DFT results

crystal  symmetry  system  theory  remark  V/N [Å3/atom]  measured
MnP-type PdGe  Pnma  -  GGA-PBE  -  16.6  volume = 15.75 Å³/atom (diffraction)
ordered In0.75Ga0.25Se  P3m1, trigonal  +2% biaxial strain in the (0001) plane  PBE+D3(BJ)  -  28.8  -
trirutile nickel tantalate  -  -  GGA-PBE  -  11.6  volume = 11.33 Å³/atom (diffraction)
BiHfKLaO6  F-43m, cubic  -  GGA-PBEsol  -  14.8  -
HfTi8  Amm2, orthorhombic  -1% biaxial strain in the (001) plane  GGA-PBEsol  -  16.7  -
ordered Mg0.25Zn0.75S  Pmm2, orthorhombic  +3% biaxial strain in the (001) plane  SevenNet-0 (machine-learned potential)  -  21.4  -
Al5Ir  R-3c, rhombohedral  +1.6% biaxial strain in the (0001) plane  PET-OMat-S (machine-learned potential)  -  15.4  -
ordered Sn0.25Si0.75O2  Cmmm, orthorhombic  -  GGA-PBEsol  -  8.9  -
ordered Hf0.25Zr0.75O2  Amm2, orthorhombic  -3% biaxial strain in the (001) plane  PET-MAD-S 1.6+D3(BJ) (machine-learned potential)  -  10.6  -
Lu2Sc2Si3  P-6m2  -  GGA-PBE  doubtful: the cell isn't fully relaxed  25.1  -
bcc potassium  -  -  r²SCAN  -  76.3  volume = 71.77 Å³/atom (66 K, diffraction)
tetragonal lead titanate  P4mm, tetragonal  -  GGA-PBEsol  doubtful: it relaxed to a cell whose proportions differ from the given one's by over 8%  12.7  volume = 12.66 Å³/atom (90 K, diffraction)
ordered Cd0.5Hg0.5Se  R3m, rhombohedral  -2% biaxial strain in the (0001) plane  PET-OMAD-S (machine-learned potential)  -  27.9  -
Sr2RuNbO6  P4/mmm  +1% uniaxial strain along [001]  GGA-PBEsol  -  12.5  -
Ba2O9SrTi3  Cm, monoclinic  +1% biaxial strain in the (001) plane  MACE-MPA-0+D3(BJ) (machine-learned potential)  -  13.0  -
Ge2BiSb3Te8  Cm  at 2 GPa  rev-vdW-DF2  -  30.5  -
AsGaInN  R3m, rhombohedral  -  revPBE  -  20.2  -
rhombohedral bismuth ferrite  -  -0.5% uniaxial strain along [11-20]  GGA-PBE  not the ground state  12.4  unstrained BiFeO3 (R3c): volume = 12.48 Å³/atom (diffraction)
IrNi6PtSi8  Pm, monoclinic  +2.4% biaxial strain in the (001) plane  GFN1-xTB (tight binding)  doubtful: it relaxed to a cell whose proportions differ from the given one's by over 8%  14.7  -
ZrTa2C3  P-3m1  -  PET-OMAD-S (machine-learned potential)  -  11.4  -
Fe2TiV  P4/mmm, tetragonal  +1.2% uniaxial strain along [001]  GGA-PBEsol  -  11.9  -
ZnGeN2 (zinc germanium nitride)  P-6m2, hexagonal  at 0.5 GPa  vdW-DF-cx  -  12.5  ZnGeN2 (Pna21) at ambient pressure: volume = 11.40 Å³/atom (diffraction)
inverse perovskite Ba3OPb  -  -  PBE+D3(BJ)  -  32.6  volume = 32.54 Å³/atom (diffraction)
BN (boron nitride)  P-6m2, hexagonal  +4.5% biaxial strain in the (0001) plane  r2SCAN+rVV10  -  9.6  unstrained BN (F-43m): volume = 5.91 Å³/atom (diffraction)